## Ba2PtO4 [Cmmm]
PBEsol results
shear modulus (Hill average): 34.35 GPa
Young's modulus (Hill average): 91.50 GPa
Poisson's ratio (Hill average): 0.332
longitudinal speed of sound in a polycrystal: 4.560 km/s
transverse speed of sound in a polycrystal: 2.288 km/s

## copper gallium diselenide [P3m1]
HSEsol results
volume: 21.6 Å³ per atom
measured: CuGaSe2 (I-42d): volume = 21.76 Å³/atom (293 K, diffraction)

## cadmium stannate [Pbam], -2.4% isotropic strain within the (100) plane
evGW@r2SCAN results
theoretical band gap: 2.17 eV

## Sc3In2Al2N7 [R-3m]
PBE0 results
theoretical smallest direct gap: 3.035 eV
shear modulus (Hill average): 145.8 GPa
Young's modulus (Hill average): 359.2 GPa
elastic constant C11: 433.4 GPa
elastic constant C12: 136.3 GPa
elastic constant C13: 96.73 GPa

## Sn4Se3Te [Cmmm]
HSE06 results
theoretical band gap: 0.00 eV

## NbHfVC3 [P-3m1]
LDA results
density of states within about 0.4 eV of the Fermi level: 0.379 states/eV per atom

## BAl4As4Sb [I-4m2], sheared by +1.5% between the [100] and [001] axes
PBEsol results
energy relative to the unstrained cell: 0.747 meV/atom
shear stress: 0.725 GPa

## ZnCoSb [F-43m]
PBEsol results
bulk modulus: 124 GPa

## ordered Mg0.2Zn0.8S0.8Se0.2 [Imm2]
r2SCAN results
volume: 20.8 Å³ per atom

## Zn2CdBeS4 [R3m]
SevenNet-0 (machine-learned potential) results
formation energy: -0.76 eV per atom

## HfTi4VN6 [P4/mmm]
PET-OMAD-S (machine-learned potential) results
shear modulus (Hill average): 153.8 GPa
Young's modulus (Hill average): 386.4 GPa
elastic constant C11: 464.1 GPa
elastic constant C12: 221.6 GPa
elastic constant C13: 108.8 GPa
elastic constant C33: 570.2 GPa

## vacancy-ordered double perovskite rubidium hexabromotellurate [Fm-3m]
GW (G0W0@PBE) results
theoretical smallest direct gap: 3.509 eV